We ran rVV10 on Sc substituting for Nb in NbSiC2 (P63mc, no. 186) (1 out of 8) (remark: doubtful: it includes the strain energy of another functional's geometry) and found that its ΔE_sub is -0.89 eV. We ran HSE06@PBE on Ga2AlP2As (P3m1, no. 156) and found that its calculated direct band gap is 2.340 eV. When NaLiNb2O6 (R3, no. 146) is calculated with PET-OMat-S (machine-learned potential), the ΔH_mix relative to LiNbO3 (R3c) and NaNbO3 (R3c) is 15.20 meV per atom. We ran DFT (PBEsol) on a neutral As-on-P antisite defect in Al3PAsSb (P3m1, no. 156) (24-atom host supercell, chemical potentials taken from the elemental phases) and found that its defect formation energy is 0.15 eV. Experimentally, GaSe (P63/mmc) has a volume of 24.13 Å³/atom (diffraction). When 2H β-GaSe is calculated with PBE+D3(BJ), the mean atomic volume is 24.6 A^3/atom. When the (0 0 1) facet of rock-salt TiN (film thickness 14.7 Å) is calculated with MEAM (force field), the E_surf is 1.30 J/m^2. We ran DFT (PBEsol) on Na2SeO4 (Fddd, no. 70) and found that its calculated maximum gap around the Fermi energy is 3.618 eV and its calculated energy gap between occupied and unoccupied states is 3.618 eV. When Zn8SeS3Te4 (I-4m2, no. 119) is calculated with Stillinger-Weber (force field), the bulk modulus B0 is 86 GPa. We ran DFT (LDA) on the (1 0 0) facet of AgNiIn (I4mm, no. 107) (film thickness 4.7 Å) and found that its work function Φ is 4.31 eV. We ran DFT (PBEsol) on the (11-20) surface of MgZnSe2 (P3m1) (8.2 Å film) and found that its electron affinity χ is 3.66 eV. When W2CoB2 (Immm, no. 71) is calculated with DFT (LDA), the DOS within ~0.2 eV of EF is 0.477 states/eV per atom. When the neutral H interstitial in Ga3BAs4 (P-43m, no. 215) (32-atom host supercell, chemical potentials taken from the elemental phases) is calculated with vdW-DF-cx (remark: doubtful: it includes the strain energy of another functional's geometry), the defect formation energy is 0.87 eV. We ran DFT (PBEsol) on the (1 1 0) facet of PtNiAl2 (Pmmm, no. 47) (film thickness 4.2 Å) (remark: doubtful) and found that its DOS within ~0.2 eV of EF is 0.592 states/eV per atom. When the (11-20) facet of Co3Ge2 (P-6m2, no. 187) (film thickness 5.8 Å) is calculated with DFT (PBE) (remark: doubtful: it includes the strain energy of another functional's geometry), the E_surf is 1.38 J/m^2. Measurements on bulk CdI2 (P63mc) find a band gap of 3.47 eV (an indirect gap, at an unstated temperature, from the absorption edge). We ran DFT (LDA) on a sheet of 4H-CdI2 (P63mc) (2 layers) and found that its calculated bandgap is 2.17 eV. When a neutral Sn vacancy in Pt6GaSn (P4/mmm) (32-atom cell, from the pure elements) is calculated with DFT (PBEsol) (remark: doubtful: it includes the strain energy of another functional's geometry), the defect formation energy is 3.13 eV. We ran DFT (PBE) on the (10-10) surface of delafossite PdCoO2 (R-3m) (6.6 Å film) and found that its DOS within ~0.2 eV of EF is 0.660 states/eV per atom. We ran r2SCAN+D3(BJ) on In2TeSe (R3m) and found that its electron effective mass m* is 0.08 m0. When Sb substituting for Se in CdZn3S3Se (Cm) (under +1.6% of biaxial strain in the (001) plane (on the ordered crystal's own axes), 1 in 4) is calculated with DFT (PBE), the unit-cell parameter a is 14.84 angstrom, the cell parameter along the b axis is 4.034 angstrom, the c is 6.906 angstrom, the mean dopant-site bond length (CN = 4) is 2.618 angstrom and the relative change in mean atomic volume is 1.189 %. When MgNiTi2O6 (R3) is calculated with mBJ, the maximum atom-resolved spin moment is 1.771 μB. We ran DFT (PBEsol) on the (110) surface of half-Heusler LuNiSb (F-43m) (10.9 Å film) and found that its E_surf is 1.53 J/m^2. We ran PET-MAD-S 1.6 (machine-learned potential) on a neutral missing N atom in HfNbCN (P4/mmm, no. 123) (32-atom host supercell, chemical potentials taken from the elemental phases) and found that its defect formation energy is 2.93 eV. When Nb5S8 (C2/m) is calculated with PBE+D3(BJ), the ΔEf is -1.26 eV atom⁻¹. We ran PET-OMAD-S (machine-learned potential) on the (1 0 0) facet of alpha-Pt2Si (film thickness 5.9 Å) (remark: doubtful) and found that its E_surf is 1.64 J/m^2. We ran vdW-DF on Al substituting for Mo (site 4 of 4) in Mo2S2SeTe (P3m1, no. 156) (1 out of 12) (remark: doubtful) and found that its M_tot per cell is 0.422 μB and its maximum atom-resolved spin moment is 0.163 μB. We ran RPBE on the (0 0 1) facet of cubic PdSe2 (film thickness 6.3 Å) (remark: doubtful: it includes the strain energy of another functional's geometry) and found that its E_surf is -0.03 J/m^2. We ran DFT (PBEsol) on Ti substituting for Hf in cubic Laves phase HfMo2 (1 out of 8) and found that its ΔE_sub is 0.55 eV. We ran DFT (PBE) on Si substituting for P in Ga2Al2N2AsP (P2) (1 in 4) and found that its ΔE_sub is 1.90 eV. We ran DFT (PBE) on In2AlP3 (P-3m1, no. 164) and found that its mean atomic volume is 19.6 A^3/atom. When the (11-20) facet of GaAlNP (P3m1, no. 156) (film thickness 5.2 Å) is calculated with DFT (LDA), the electron affinity χ is 4.35 eV. We ran DFT (r2SCAN) on a neutral Se-on-S antisite defect (site 5 of 5) in Mg3Zn3S5Se (P3m1, no. 156) (36-atom host supercell, chemical potentials taken from the elemental phases) and found that its defect formation energy is 0.24 eV. When Ag substituting for In in Ti2InC (P63/mmc) (12.5% Ag) is calculated with DFT (r2SCAN), the DOS within ~0.4 eV of EF is 0.418 states/eV per atom.